How well do first-principles methods describe Ba2CdAs2 (Cmc21)?

### Volume
| source | value | notes |
|---|---|---|
| DFT-LDA | 30.69 Å³/atom | calculated |
| optB86b-vdW | 32.07 Å³/atom | calculated |
| HSE06+D3 | 30.79 Å³/atom | calculated |
| r²SCANh | 32.78 Å³/atom | calculated |
| GGA-PBE | 33.26 Å³/atom | calculated |
| MACE-MPA-0 (machine-learned potential) | 33.47 Å³/atom | calculated |
| PBE0 | 32.77 Å³/atom | calculated |
| GGA-PBEsol | 31.43 Å³/atom | calculated |
| r²SCAN | 32.88 Å³/atom | calculated |
| PET-OMat-S+D3(BJ) (machine-learned potential) | 32.23 Å³/atom | calculated |
| r²SCAN+rVV10 | 32.25 Å³/atom | calculated |
| r²SCAN+SOC | 32.86 Å³/atom | calculated |
| PET-MAD-S 1.6 (machine-learned potential) | 32.79 Å³/atom | calculated |
| HSE | 32.8 Å³/atom | calculated |
| experiment | 32.18 Å³/atom | 150 K, diffraction |